First-principles data

Task: estimate the PET-OMat-S (machine-learned potential) result for B2 OsSi.
Answer: average volume per atom 13.0 Å^3/atom
As measured, OsSi (P213) has a volume of 13.22 Å³/atom (diffraction).

Q: What does MACE-MPA-0 (machine-learned potential) give for GaCu2Ag (P4/mmm) (remark: doubtful: it relaxed to a cell whose proportions differ from the given one's by over 8%)?
A: The average volume per atom is 14.3 Å^3/atom.

Q: What does PBE give for Al4As3Sb (R3m) (-2% biaxial strain in the (0001) plane)?
A: The average volume per atom is 24.4 Å^3/atom.

Q: What does r2SCAN+D3(BJ) give for Al2YLaO6 (R32)?
A: The average volume per atom is 10.4 Å^3/atom.

Q: What does PET-OMAD-S (machine-learned potential) give for GaAl2PAs2 (P3m1) (at 6 GPa)?
A: The average volume per atom is 20.4 Å^3/atom.

Q: What does PBE+U give for CoMn2Sb2O8 (P2_1/c)?
A: The average volume per atom is 17.2 Å^3/atom.

Q: What does PET-OMAD-S (machine-learned potential) give for Cu3Ti-type SnCu3 (-3% uniaxial strain along [001])?
A: The average volume per atom is 13.7 Å^3/atom.
Experimentally, unstrained SnCu3 (Pmmn) has a volume of 14.05 Å³/atom (diffraction).

Task: estimate the r²SCAN result for Sn2CuCo (P-3m1) (-0.5% biaxial strain in the (11-20) plane).
Answer: average volume per atom 17.5 Å^3/atom